First-principles data

Q: What does MACE-MPA-0 (machine-learned potential) give for CoNiAl₂ [#225]?
A: The polycrystalline longitudinal elastic wave velocity vl is 6.904 km s⁻¹, the aggregate shear-wave velocity VS is 3.709 km s⁻¹ and the θD from the mean sound velocity is 541.4 K.

Task: estimate the r2SCAN0 result for La₂Ti₂O₇ (lanthanum dititanate) [#227] (on the lattice of La2Hf2O7).
Answer: computed Eg (direct) 5.090 eV
Measurements on unstrained La2Ti2O7 (P21) find an optical gap of 4.0 eV.

Q: What does RPBE give for Cr₃MnSe₄ [#10] (+1.2% uniaxial strain along [100])?
A: The mean density of states in a window of roughly ±0.2 eV centred on EF is 0.738 states/eV per atom, the spin polarisation near the Fermi level is -18.35 % and the highest spin magnetic moment among all atomic sites is 3.741 μ_B.

Q: What does DFT (PBE) give for GdAgPb [P63/mmc] (on the lattice of GdCuPb)?
A: The highest spin magnetic moment among all atomic sites is 6.797 μ_B.

Q: What does HSE06@PBE give for CuAu-ordered Ga2PAs [P-4m2]?
A: The computed bandgap energy is 1.59 eV.
As measured, Ga2PAs (alloy, F-43m) has a band gap of 2.0 eV (300 K).

Task: estimate the LDA+U result for CuIn₂GeO₆ [#187].
Answer: net magnetization 0.11 μ_B/atom

Q: What does DFT (PBE) give for AlGa3N2AsP [Cm]?
A: The mass per unit volume is 4.771 g/cm³, the average nearest-neighbor distance is 2.090 Å, the lattice parameter a is 11.84 Å, the lattice parameter b is 3.563 Å, the c is 6.219 Å and the cell angle beta (conventional cell) is 101.0 °.

Q: What does DFT (PBE) give for zinc-blende InP [F-43m] (+2% biaxial strain in the (001) plane, other dimensions held)?
A: The average nearest-neighbor distance is 2.617 Å, the min. P–1NN distance is 2.617 Å and the longest center-to-vertex distance in the P coordination polyhedron is 2.617 Å.